SnSe2 (tin diselenide) (space group Fd-3m, no. 227) by DFT-HSE06 → theoretical least direct gap 1.16 eV, theoretical band gap with spin-orbit coupling 0.92 eV [lab value: SnSe2 (P-3m1): smallest direct gap = 1.62 eV (optical measurement); SnSe2 (phase not stated): band gap = 1.0 eV (single crystal, indirect)]
AsBaPd (space group P6_3/mmc, no. 194) by DFT-r2SCAN → net magnetic moment 0.00 μB per atom
GaNa10P6Ta (space group Cm, no. 8) by G0W0 from r2SCAN → least direct gap by G0W0 from r2SCAN 2.37 eV, excess of the least direct gap over the band gap by G0W0 from r2SCAN 0.10 eV
B4Ti (space group C2/m, no. 12) by DFT-r2SCAN → formation energy -0.38 eV per atom
NaSi4Y3 (space group Pmmn, no. 59) by DFT-r2SCAN → bulk modulus 68 GPa
KHg2 (space group P6/mmm) by DFT-r2SCAN → net magnetic moment 0.00 μB per atom
CdGeI4 (space group P-3m1, no. 164) by r2SCAN+rVV10 → shear modulus 10 GPa, Young's modulus 25 GPa
Mg12O18TiV5 (space group C2/m, no. 12) by r2SCAN+U → bulk modulus 171 GPa
In2Ga8As9P (space group P1), interstitial H by r2SCAN+rVV10, against HSE06's band edges → defect's donor level, below the conduction-band bottom 0.64 eV, defect's acceptor level, above the valence-band top 0.69 eV, defect's deepest level, from the nearer band edge 0.64 eV, formation energy of interstitial H⁺ at the valence-band top 1.42 eV
Ge3O8Pt (001) (space group C2/m, no. 12) by DFT-r2SCAN → surface energy 1.48 J/m²
FeCoP (space group F-43m) by DFT-r2SCAN → bulk modulus 190 GPa
ordered Sn0.125Ge0.5Si0.375 (space group P-43m, no. 215) by DFT-r2SCAN → formation energy 0.06 eV per atom